First-principles data

DFT (r2SCAN) gives Y<sub>3</sub>AgPd<sub>2</sub>Si<sub>2</sub>Ge (Amm2) a volume of 19.3 Å³/atom.

DFT (r2SCAN) gives CaLa2HfO6 (P21/c) a volume of 14.5 Å³/atom.

DFT (r2SCAN) predicts that Ir<sub>12</sub>CoNi<sub>2</sub> (I4/m) has a volume of 13.7 Å³/atom.

DFT (r2SCAN) gives Ba2ThCu2S5 (C2/m) a volume of 24.0 Å³/atom. As measured, Ba2ThCu2S5 (C2/m) has a volume of 23.49 Å³/atom (100 K, diffraction).

PET-OMat-S (machine-learned potential) predicts that Ba<sub>4</sub>Cu<sub>3</sub> (C2/m) has a volume of 38.3 Å³/atom.

DFT (PBEsol) gives AuCu<sub>6</sub>Ga (Amm2) a volume of 12.5 Å³/atom.

PET-MAD-S 1.6+D3(BJ) (machine-learned potential) gives Tl2O (R-3m) a volume of 23.0 Å³/atom. Measurements on it find a volume of 22.51 Å³/atom (diffraction).

DFT (PBEsol) predicts that Ti<sub>4</sub>SnPN<sub>2</sub> (P-6m2) has a volume of 12.9 Å³/atom.

hybrid DFT (HSE06) predicts that MgAg<sub>2</sub>GeTe<sub>4</sub> (I-42m) has a volume of 32.1 Å³/atom.

DFT (PBEsol) gives Mg<sub>2</sub>ZrFeRh<sub>4</sub> (P4/mmm) a volume of 14.8 Å³/atom.

DFT (PBEsol) predicts that ordered Cs<sub>0.5</sub>K<sub>0.5</sub>CdP (P-3m1) has a volume of 29.4 Å³/atom.

DFT (r2SCAN) gives Ta (tantalum) (Im-3m) a volume of 18.1 Å³/atom. Experimentally, Ta (Im-3m) has a volume of 18.06 Å³/atom (diffraction).